DFT results

PET-OMat-S (machine-learned potential) run on intermetallic IrRhCdIn (space group F4̄3m) finished: average volume per atom = 17.0 Å^3/atom
HSE12s run on ZrPtNiZn (space group Imm2) finished: average volume per atom = 15.4 Å^3/atom
PBEsol run on intermetallic Cu₃Ga (space group I4/mmm) finished: average volume per atom = 12.0 Å^3/atom
LDA run on CuPt-ordered GaAlAs₂ finished: average volume per atom = 22.2 Å^3/atom
PBEsol run on AlB₂N₃ (space group P3m1), +1% biaxial strain parallel to (112̄0) finished: average volume per atom = 7.5 Å^3/atom
LDA run on MgCdSSe (space group P3m1), pressurized to 2 GPa finished: average volume per atom = 23.8 Å^3/atom
r2SCAN run on WO3 (space group P4/nmm) finished: average volume per atom = 13.9 Å^3/atom [measured: volume 13.83 Å³/atom (diffraction)]
LDA run on Sn6STe5 (space group P-3m1) finished: average volume per atom = 29.1 Å^3/atom
PBEsol run on Lu3ScS8 (space group P1) finished: average volume per atom = 20.4 Å^3/atom
PET-OMAD-S (machine-learned potential) run on WTi4C5 (space group I4/m) finished: average volume per atom = 9.9 Å^3/atom
PBEsol run on GeSe₂O₆ (space group P2₁/c), +0.5% biaxial strain parallel to (100) finished: average volume per atom = 14.1 Å^3/atom
LDA run on B₂NP (space group P4̄m2), pressurized to 6 GPa finished: average volume per atom = 8.2 Å^3/atom